crystal & symmetry & system & theory & remark & result & measured \\
\hline
PtRhCo$_{8}$ & P4/m & m/n superlattice, m = 1, n = 1 & DFT-PBEsol & - & volumetric mass density 11.30 g/cm^3; mean nearest-neighbour distance 2.452 Å; unit cell dimension a 5.635 Å; cell length c 3.559 Å; mean Rh–neighbor distance (12 nearest neighbors) 2.522 Å; mean Pt–neighbor distance (12 nearest neighbors) 2.546 Å & - \\
InCu$_{5}$ & P$\bar{3}$m1 & - & MACE-MPA-0 (machine-learned potential) & - & formation energy 0.2 eV/atom & - \\
ScPtPdCd & I-4m2 & - & DFT-PBEsol & - & formation energy -0.8 eV/atom & - \\
Nb$_{2}$Fe & I4/mmm & - & DFT-PBEsol & - & net spin moment 0.2 μB/atom & - \\
VRh & Cmmm & - & DFT-PBEsol & - & average volume per atom 13 Å³/atom & VRh (P4/mmm): volume = 13.58 Å³/atom (diffraction) \\
Sr$_{4}$Ag$_{4}$AsPBi$_{2}$ & P3m1 & m/n superlattice, m = 2, n = 2 & DFT-PBEsol & - & theoretical E$_{g}$ 0.0 eV & - \\
Ba$_{2}$SrMgS$_{4}$ & P2/m & - & hybrid DFT (HSE06) & - & theoretical E$_{g}$ 3.0 eV & - \\
MnPtSe$_{4}$ & C2/m & - & hybrid DFT (HSE06) & - & theoretical E$_{g}$ 0.0 eV & - \\
SrCaAgMg & P-1 & 2 + 2 superlattice & DFT (r2SCAN) & - & average volume per atom 33 Å³/atom & - \\
VAgAu & C2/m & 2 + 2 superlattice & DFT (r2SCAN) & - & average volume per atom 16 Å³/atom & - \\
MnCo$_{2}$Al$_{4}$ & P4/mmm & - & DFT (r2SCAN) & not the ground state; doubtful & DOS near E$_{F}$ (about ±0.4 eV) 0.442 states/eV per atom; spin polarisation near the Fermi level -8.47 %; maximum spin magnetic moment on a single atom 2.717 Bohr magnetons & - \\
rock-salt InAs & Fm-3m & - & LDA+SOC & - & theoretical E$_{g}$ 0.0 eV & InAs (zincblende, F-43m): band gap = 0.36 eV (298 K) \\
rock-salt AgBr & Fm-3m & - & DFT-PBEsol & - & volumetric mass density 6.831 g/cm^3; mean nearest-neighbour distance 2.837 Å; unit cell dimension a 5.673 Å; mean Ag–neighbor distance (6 nearest neighbors) 2.837 Å & density = 6.473 g/cm³ (rock-salt), a = 5.77 Å (sodium chloride structure, 298 K) \\
Sb$_{2}$S$_{2}$Te & - & 2D slab, bilayer, 0° twist, S atop Te & HSE12s & - & theoretical smallest direct gap 1.472 eV & - \\
In$_{2}$AsP & P4/nmm & m/n superlattice, m = 2, n = 2 & MACE-MPA-0 (machine-learned potential) & - & average volume per atom 22 Å³/atom & - \\
PdPtSi & P4/nmm & m/n superlattice, m = 1, n = 1 & AM05 & - & average volume per atom 15 Å³/atom & - \\
2H-AuAlO$_{2}$ & - & - & MACE-MPA-0 (machine-learned potential) & - & formation energy -1.7 eV/atom & - \\
Ag$_{5}$Pd$_{5}$Sn$_{2}$ & Pmmm & m/n superlattice, m = 1, n = 1 & LAK & - & DOS near E$_{F}$ (about ±0.4 eV) 0.323 states/eV per atom & - \\
Po3Bi2 & - & sheet, two layers, parallel, Po over Po & DFT (LDA) & - & electron affinity χ 4.7 eV & - \\
Mg$_{2}$ZnAl$_{2}$ & P2/m & - & DFT-PBEsol & doubtful: the k-mesh, or the interpolation on it, may be too coarse & unit cell dimension a 4.525 Å; unit-cell edge length b 2.919 Å; cell length c 7.201 Å; angle β between the conventional lattice vectors a and c 107.3 deg & - \\
ZrSeHI & - & 2D slab, bilayer, 0° twist, Se atop H & HSE06+D3 & doubtful & ionization potential (IP) 3.2 eV & - \\
tantalum arsenide (TaAs) & I4$_{1}$md & - & hybrid DFT (HSE06) & - & theoretical E$_{g}$ 0.0 eV & - \\
CrFeCoRu & I$\bar{4}$m2 & m/n superlattice, m = 1, n = 1 & DFT-PBEsol & doubtful & volumetric mass density 9.835 g/cm^3; mean nearest-neighbour distance 2.514 Å; unit cell dimension a 3.579 Å; cell length c 7.062 Å; mean Fe–neighbor distance (12 nearest neighbors) 2.519 Å; mean Co–neighbor distance (12 nearest neighbors) 2.519 Å & - \\
Mn2SSe2 & - & sheet & hybrid DFT (HSE06) & - & net spin moment 1.6 μB/atom & - \\